First-principles data

Al3BN4 (Cm) by PET-OMAD-S (machine-learned potential) => average volume per atom 9.3 Å^3/atom
ScInGaN<sub>3</sub> (P3m1, #156) by DFT-PBEsol => average volume per atom 11.1 Å^3/atom
PtIn<sub>2</sub> (Fm-3m, #225) by PET-OMat-S (machine-learned potential) => average volume per atom 22.5 Å^3/atom; vs measured: volume 21.48 Å³/atom (diffraction)
Au (Fm-3m, #225) by DFT-PBEsol => average volume per atom 17.0 Å^3/atom; vs measured: volume 16.96 Å³/atom (diffraction)
B2 HfRu by DFT (r2SCAN) => average volume per atom 16.8 Å^3/atom; vs measured: volume 16.90 Å³/atom (diffraction)
TaRuRhAl (P4mm, #99) by WC => average volume per atom 14.5 Å^3/atom
ScAlN2 (P3m1) by PW91 => average volume per atom 12.6 Å^3/atom
ZrHfO4 (I41/a) by PET-OMAD-S (machine-learned potential) => average volume per atom 11.0 Å^3/atom
RuO2 (P42/mnm) by DFT (LDA) => average volume per atom 10.1 Å^3/atom; vs measured: volume 10.45 Å³/atom (diffraction)
MgGeN<sub>2</sub> (P3m1, #156), biaxial ε<sub>∥</sub> = -0.8%, (0001) plane by WC => average volume per atom 11.9 Å^3/atom
In<sub>4</sub>SbAs<sub>3</sub> (P-43m, #215) by PET-OMAD-S (machine-learned potential) => average volume per atom 29.8 Å^3/atom
sphalerite ZnSe, uniaxial strain ∥ [001]: -1.6% by RPBE+D3 => average volume per atom 22.9 Å^3/atom; vs measured: unstrained ZnSe (F-43m): volume 22.76 Å³/atom (diffraction)